AuMg2 (Pnma) by DFT-PBE → net spin moment 0.00 μ_B/atom
Ti2Nb3Re2Cu (P4/mmm) by DFT (r2SCAN) → calculated electronic band gap 0.00 eV
ordered W0.5Mo0.5Cl3 (Fm-3m) by r2SCAN+rVV10 → maximum magnetic moment on an individual atom 1.86 μB, μ0M 0.00 T
AcO4Pa (C2/m) by DFT (r2SCAN) → heat of formation -3.93 eV atom⁻¹
AcCdInO4 (Pnma) by DFT (r2SCAN) → ρ 8.20 g/cm^3, ΔE vs. competing phases 90 meV/atom, crystal binding energy relative to isolated atoms 4.88 eV atom⁻¹
Au4CsMnZn3 (Cm) by DFT (r2SCAN) → net spin moment 0.47 μ_B/atom
B2NiSc2 (Pmmm) by DFT-PBE → ρ 4.55 g/cm^3, ΔE vs. competing phases 72 meV/atom, crystal binding energy relative to isolated atoms 5.74 eV atom⁻¹, total density of states (TDOS) at EF 0.52 per eV per atom
cubic double perovskite Ba2BiO6Ta by hybrid DFT (HSE06) → net spin moment 0.00 μ_B/atom
F6Hg2OTh (Fd-3m) by DFT (r2SCAN) → heat of formation -2.69 eV atom⁻¹
Br2Cl6HfTh (C2) by DD-r2SCANH with spin-orbit coupling → difference between the lowest direct and fundamental band gaps (E_dir − Eg) in DD-r2SCANH 0.00 eV
CoSe (P63/mmc) by DFT (LDA) → net spin moment 0.00 μ_B/atom
AlNa3P2 (Ibam) by DFT-PBE → atomic volume 22.9 Å³/atom; vs experimental value: volume 22.63 Å³/atom (diffraction)
BaFe2Se4 (I4/m) by DFT (r2SCAN) → net spin moment 0.00 μ_B/atom
CaMg5N4 (P-3m1) by DFT (r2SCAN) → ρ 2.95 g/cm^3, ΔE vs. competing phases 72 meV/atom, crystal binding energy relative to isolated atoms 3.86 eV atom⁻¹
Co2SeS3 (P21), transition: Curie by PBE linear response, mean field → mean-field TC from linear-response exchange parameters 435 K
Cu4MgY (F-43m) by DFT-PBE → ρ 6.43 g/cm^3, ΔE vs. competing phases -33 meV/atom, crystal binding energy relative to isolated atoms 3.54 eV atom⁻¹, total density of states (TDOS) at EF 0.42 per eV per atom